First-principles data

Calculations on TaCo2B2 (I4/mmm, No. 139) with DFT (r2SCAN) yield a formation energy from the elements of -0.51 eV/atom.
With PBEsol+D3(BJ), we obtain for ordered RbI0.5Cl0.5 (Amm2, No. 38) (remark: doubtful: it includes the strain energy of another functional's geometry) a formation energy from the elements of -1.91 eV/atom.
Calculations on zinc gallate (Imma, No. 74) with DFT (r2SCAN) yield a formation energy from the elements of -1.95 eV/atom.
With SOGGA, we obtain for Ca6MgCd3Al2 (I4mm) a formation energy from the elements of -0.23 eV/atom.
With DFT-PBEsol, we obtain for Ca2ZnY (P4mm, No. 99) a formation energy from the elements of -0.11 eV/atom.
With DFT (LDA), we obtain for SrPb2Se3 (P-3m1, No. 164) (remark: doubtful: it includes the strain energy of another functional's geometry) a formation energy from the elements of -1.02 eV/atom.
Calculations on CsRb3Tl2In2Te4 (Pm, No. 6) with r²SCAN+SOC yield a formation energy from the elements of -0.74 eV/atom.
With DFT (r2SCAN), we obtain for NbWGeC3 (P3m1, No. 156) a formation energy from the elements of 0.36 eV/atom.
Calculations on Ti4Fe (I4/m, No. 87) with hybrid DFT (HSE06) yield a formation energy from the elements of 0.06 eV/atom.
Calculations on sodium hexachloroplumbate (P-3m1, No. 164) with PET-OMat-S (machine-learned potential) yield a formation energy from the elements of -1.28 eV/atom.
With hybrid DFT (HSE06), we obtain for Ba2CuAl2 (R-3m, No. 166) a formation energy from the elements of -0.20 eV/atom.
Calculations on ZrSn3S7Se (P3m1, No. 156) with DFT (LDA) (remark: doubtful: it includes the strain energy of another functional's geometry) yield a formation energy from the elements of -0.78 eV/atom.
With hybrid DFT (HSE06), we obtain for Hf2GaO (R3m, No. 160) a formation energy from the elements of -1.34 eV/atom.
With DFT-PBEsol, we obtain for GaB2NSb2 (P3m1, No. 156) a formation energy from the elements of 0.17 eV/atom.
Calculations on Li6PO5I (F-43m, No. 216) with SOGGA yield a formation energy from the elements of -2.13 eV/atom.
With DFT (LDA), we obtain for Li2Ba2BiAs (P-6m2) a formation energy from the elements of -0.94 eV/atom.
With DFT (LDA), we obtain for BaZnGa2Al (I-4m2, No. 119) a formation energy from the elements of -0.40 eV/atom.
Calculations on Li3AgCl4 (I-42m, No. 121) with RPA@r²SCAN yield a formation energy from the elements of -1.70 eV/atom.
Calculations on SrPbCl4 (R-3m) (2 + 2 superlattice) with DFT-PBEsol yield a formation energy from the elements of -1.87 eV/atom.
With DFT (r2SCAN), we obtain for CsKPdH2 (I4mm, No. 107) a formation energy from the elements of -0.29 eV/atom.
Calculations on Sr2CaPbTe4 (P2/m, No. 10) with PET-OMAD-S (machine-learned potential) yield a formation energy from the elements of -1.35 eV/atom.
Calculations on Sr2HfSe4 (Pbam, No. 55) with DFT-PBEsol yield a formation energy from the elements of -1.72 eV/atom.
Calculations on Ta2N (P-31m) with vdW-DF3-opt1 yield a formation energy from the elements of -1.09 eV/atom. In experiments on it, the formation enthalpy is -270.7 kJ/mol, or -0.9352 eV/atom (298.15 K, combustion bomb calorimetry).
Calculations on NaC2O2 (C2/m) with DFT (r2SCAN) yield a formation energy from the elements of -1.11 eV/atom.